At the MACE-MPA-0 (machine-learned potential) level, Y substituting for La in La2Rh2In (P4/mbm) (1 in 12) shows a ΔE_sub of 0.02 eV.
At the rev-vdW-DF2 level, Ta3Nb3W2C4 (P3m1) shows a DOS within ~0.4 eV of EF of 0.379 states/eV per atom.
At the GGA-PBEsol level, a phosphorus-on-tellurium substitution in La6IrTe2 (No. 157) (1 in every 6 substituted) shows a DOS within ~0.4 eV of EF of 1.002 states/eV per atom.
According to HSE, the Cs2TlMnCl6 (110) surface (No. 225) (film 11.2 angstroms in thickness) (remark: doubtful: it includes the strain energy of another functional's geometry) has a surface energy σ of 0.13 J/m².
At the SevenNet-l3i5+D3(BJ) (machine-learned potential) level, ZnSiO3 (zinc metasilicate) (No. 30) shows a compression modulus of 190 GPa. Experiment gives ZnSiO3 (high-pressure P21/c clinopyroxene) a bulk modulus of 68 GPa (high-pressure phase, K0 referred to zero pressure).
According to LDA, MgCd2ZnTe4 (Cm) (remark: doubtful: it includes the strain energy of another functional's geometry) has a ΔHf of -0.47 eV atom⁻¹.
At the r²SCAN level, a bromine-on-tellurium substitution (site 2 of 2) in PdTe2 (palladium ditelluride) (No. 62) (1 in every 16 substituted) shows a DOS within ~0.4 eV of EF of 0.464 states/eV per atom.
At the GGA-PBEsol level, a thin (100)-oriented layer of RuZn3 (~7 Å thick, outermost Zn replaced by Ag) shows a vacuum work function of 4.59 eV.
At the HSE level, the (110) surface of Sc2ZrPd3 (P4/mmm) (6.8 Å film) shows a vacuum work function of 3.59 eV.
At the HSE level, the (100) surface of Mg2AgGaS4 (I-42m) (11.4 Å film) shows a calculated band gap of 2.53 eV.
According to r²SCAN, NbPt (No. 123) has a DOS within ~0.4 eV of EF of 0.582 states/eV per atom.
According to HISS, a 2D sheet of Sc2O2ClBr (No. 25) (N = 3 layers) has a calculated smallest valence-to-conduction band gap at the same k-point of 5.528 eV and a direction-averaged hole mass mh (harmonic mean) of 1.014 m0.
At the HSE level, AlGa3N3P (No. 6) shows a calculated band gap of 0.48 eV.
According to MS-B86bl, a neutral Ga-on-Pt antisite in Hf4PtGa3 (Pmm2) (32-atom cell, from the pure elements) (remark: doubtful: it includes the strain energy of another functional's geometry) has an energy of formation of 1.18 eV.
At the r2SCAN+D4 level, the Cd2HgS2Te (100) surface (No. 119) (film 6.5 angstroms in thickness) shows a surface energy σ of 0.41 J/m².
According to HISS, the BiSb3Te6 (010) surface (No. 11) (film 8.5 angstroms in thickness) has a calculated smallest valence-to-conduction band gap at the same k-point of 1.142 eV. Measurements on bulk BiSb3Te6 (alloy, R-3m) find a band gap of 0.17 eV (FTIR absorption edge).